First-principles data

Task: estimate the r2SCAN result for ZrV (P4/nmm).
Answer: states at the Fermi level 0.93 per eV per atom

Q: What does r2SCAN give for Sr2RhGa7 (P-4m2)?
A: The plasma frequency is 4.58 eV, the rms Fermi velocity is 6.30 ×10⁵ m/s, the resistivity times mean free path is 16.0 ×10⁻¹⁶ Ω m², the lowest plasma frequency is 3.56 eV, the highest plasma frequency is 5.02 eV and the resistivity times mean free path along best axis is 13.7 ×10⁻¹⁶ Ω m².

Q: What does r2SCAN give for ordered Hf0.2Zr0.8N (I4/m)?
A: The states at the Fermi level is 0.32 per eV per atom.

Task: estimate the r2SCAN result for RbCaGaF6 (Imma).
Answer: distance to the next valence band 0.00 eV

Task: estimate the r2SCAN result for the 155Gd Mössbauer effect in NaGdFeH6 (F-43m).
Answer: isomer shift against a source in SmPd3 (Gd) 0.48 mm/s and quadrupole coupling (Gd) 0.00 mm/s

Q: What does r2SCAN give for Y5Rh4Ge10 (P4/mbm)?
A: The states at the Fermi level is 0.35 per eV per atom.

Q: What does HSE06 give for NpPuS3 (Pnma)?
A: The computed band gap is 0.11 eV.

Q: What does r2SCAN give for YSc2Al (P4/mmm)?
A: The states at the Fermi level is 0.75 per eV per atom.

Q: What does r2SCAN give for Ca3Ag8 (Im-3m)?
A: The nearest neighbours (Ag–Ag) is 2.78 Å and the nearest neighbours (Ca–Ag) is 3.12 Å.

Q: What does r2SCAN+U give for Cs2NaCrO4 (P2_1)?
A: The magnetic moment is 0.12 μB/atom.

Q: What does r2SCAN give for WNiRhPt (I-4m2)?
A: The plasma frequency is 4.98 eV, the rms Fermi velocity is 4.89 ×10⁵ m/s, the resistivity times mean free path is 10.2 ×10⁻¹⁶ Ω m², the lowest plasma frequency is 4.83 eV, the highest plasma frequency is 5.27 eV and the resistivity times mean free path along best axis is 8.53 ×10⁻¹⁶ Ω m².

Task: estimate the r2SCAN result for SrRhGa2 (R-3m).
Answer: reflectance (450 nm) 50 %, reflectance (550 nm) 50 %, reflectance (633 nm) 57 % and reflectance (650 nm) 57 %

Task: estimate the r2SCAN result for RhSbO4 (P2_1/c).
Answer: nearest neighbours (Sb–O) 1.96 Å and nearest neighbours (Rh–O) 2.03 Å

Task: estimate the r2SCAN+rVV10 result for NaSrScCl6 (P-31c).
Answer: electron effective mass 16.00 m_e

Q: What does r2SCAN give for Ba3ZnOs2O9 (P63/mmc)?
A: The electrons per atom (filled shells, Ba 5p) is 5.9, the band centre from the valence band top (filled shells, Ba 5p) is -11.78 eV, the electrons per atom (filled shells, Zn 3d) is 9.9, the band centre from the valence band top (filled shells, Zn 3d) is -5.71 eV, the electrons per atom (filled shells, Os 5d) is 5.3 and the band centre from the valence band top (filled shells, Os 5d) is -4.60 eV.

Q: What does r2SCAN+U+rVV10 give for NaTlFe2Cl8 (C2/m)?
A: The magnetic moment is 0.00 μB/atom.

Q: What does r2SCAN give for SmAuIn (P-62m)?
A: The interband ε2 (3 eV) is 20 and the interband ε2 (5 eV) is 6.3.

Q: What does r2SCAN+rVV10 give for Sc3SeI4Cl3 (P3m1)?
A: The field gradient Vzz (Sc) is 0.47 ×10²¹ V/m², the field gradient's asymmetry (Sc) is 0.52, the quadrupole coupling size (Sc) is 2.52 MHz, the highest NQR line (Sc) is 0.525 MHz, the field gradient Vzz (Se) is -0.88 ×10²¹ V/m² and the field gradient's asymmetry (Se) is 0.00.

Task: estimate the r2SCAN result for Lu3Rh9Sn3Si2 (P-62m).
Answer: elastic constant (C11) 278 GPa, elastic constant (C12) 104 GPa, elastic constant (C13) 133 GPa, elastic constant (C33) 276 GPa and elastic constant (C44) 86.8 GPa

In experiments on Ba8W3Re2O24 (R-3m), the volume is 14.64 Å³/atom (diffraction).
Task: estimate the r2SCAN result for Ba8W3Re2O24 (R-3m).
Answer: volume 14.7 Å³/atom

Q: What does r2SCAN give for La2Ni3RuSn4 (P-4m2)?
A: The field gradient Vzz (La) is -2.30 ×10²¹ V/m², the field gradient's asymmetry (La) is 0.83, the quadrupole coupling size (La) is 11.5 MHz, the highest NQR line (La) is 2.27 MHz, the field gradient Vzz (Ru) is -3.53 ×10²¹ V/m² and the field gradient's asymmetry (Ru) is 0.00.

Q: What does r2SCAN give for BaNb3S6 (P6_3/mcm)?
A: The magnetic moment is 0.00 μB/atom.

Task: estimate the r2SCAN + SOC result for GaCl (gallium monochloride) (C2/m).
Answer: valence spin splitting 0.00 meV, valence spin splitting coefficient α 0.00 eV Å, conduction spin splitting 0.00 meV and conduction spin splitting coefficient α 0.00 eV Å

Q: What does r2SCAN + SOC give for CsTaBr6 (F-43m)?
A: The valence spin splitting is 0.00 meV and the conduction spin splitting is 0.00 meV.

Q: What does r2SCAN+rVV10 give for Y6PtBi2 (P-62m)?
A: The electrons per atom (filled shells, Bi 6p) is 3.8 and the band centre from the Fermi level (filled shells, Bi 6p) is -3.13 eV.

Task: estimate the r2SCAN result for the 189Os Mössbauer effect in La6OsO12 (R-3).
Answer: isomer shift against a source of ¹⁸⁹Ir (Os) -0.84 mm/s

Q: What does r2SCAN give for Ni2RhCu5 (Pbam)?
A: The permittivity at 633 nm (ε1) is -10 and the permittivity at 633 nm (ε2) is 20.

Task: estimate the r2SCAN result for Y3As2Se (P-3m1).
Answer: band centre from the Fermi level (filled shells, Se 4p) -4.87 eV

Q: What does r2SCAN give for BaAu2In2 (I4/mmm)?
A: The plasma frequency is 5.21 eV, the rms Fermi velocity is 6.74 ×10⁵ m/s, the resistivity times mean free path is 13.3 ×10⁻¹⁶ Ω m², the lowest plasma frequency is 4.24 eV, the highest plasma frequency is 5.63 eV and the resistivity times mean free path along best axis is 11.2 ×10⁻¹⁶ Ω m².

Q: What does r2SCAN give for Ba2Ag4AuZn3 (P-4m2)?
A: The mean Bader charge (Ba) is 1.30 e, the mean Bader charge (Ag) is -0.48 e, the mean Bader charge (Au) is -0.71 e and the mean Bader charge (Zn) is 0.01 e.

Q: What does r2SCAN shifted to the HSE06 gap give for Rb2TcF6 (P-3m1)?
A: The onset of direct absorption at 1 per μm is 4.52 eV, the computed onset above band gap is 0.06 eV, the onset of direct absorption at 10 per μm is 7.45 eV, the direct absorption at 589 nm is 0.00 per μm and the efficiency of an ideal solar cell 0.5 μm thick by direct absorption is 0.0 %.

Q: What does r2SCAN give for Ni3Pd3S8 (R-3m)?
A: The states at the Fermi level per eV per atom of its element (Ni 3d) is 0.44, the states at the Fermi level per eV per atom of its element (Pd 4d) is 0.38 and the states at the Fermi level per eV per atom of its element (S 3p) is 0.39.